According to SevenNet-0 (machine-learned potential), cubic CoRuAl (space group F-43m) (remark: without LO-TO splitting) has a highest optical phonon frequency at Γ of 263 cm⁻¹.
At the rigid-ion Morse (force field) level, rhombohedral aluminium oxide (space group R3m) ((0001) plane strained biaxially by -0.75%) (remark: without LO-TO splitting) shows a highest optical phonon frequency at Γ of 888 cm⁻¹. In experiments on unstrained Al2O3 (corundum, R-3c), the highest zone-centre phonon is 751 cm⁻¹ (ceramic, Raman backscattering).